Calculated properties

Formula	Symmetry	System	experiment	Functional	Remark	Result
MoHfN2	P-6m2, No. 187	biaxially strained by -1% in the (0001) plane	-	PET-MAD-S 1.6 (machine-learned potential)	-	E_strain 4.171 meV atom⁻¹; mean in-plane stress (negative in compression) -6.338 GPa
In2Ca3N4	C2/c, No. 15	-	-	GGA-PBE	-	average nearest-neighbor distance at the 4-coordinate In site 2.216 Å
Pt2SSe2Te	Pm, No. 6	-	-	LAK	-	density of states within about 0.2 eV of the Fermi energy 0.175 states/eV per atom
ordered PbS0.875Se0.125	P2/m, No. 10	biaxially strained by +1.5% in the (001) plane	-	MACE-MPA-0 (machine-learned potential)	-	V/N 28.0 Å^3/atom
Au2SbAsO8	C2	-	-	GGA-PBE	doubtful	formation energy -0.64 eV/atom
M'-TaYO4	-	-	volume = 12.25 Å³/atom (diffraction)	MACE-MPA-0 (machine-learned potential)	-	V/N 12.7 Å^3/atom
Al10MnKO17	R3m, No. 160	-	-	PBE+U	-	formation energy -3.22 eV/atom
ScGa2AlO6	R3	-	-	GGA-PBE	-	theoretical direct band gap 3.427 eV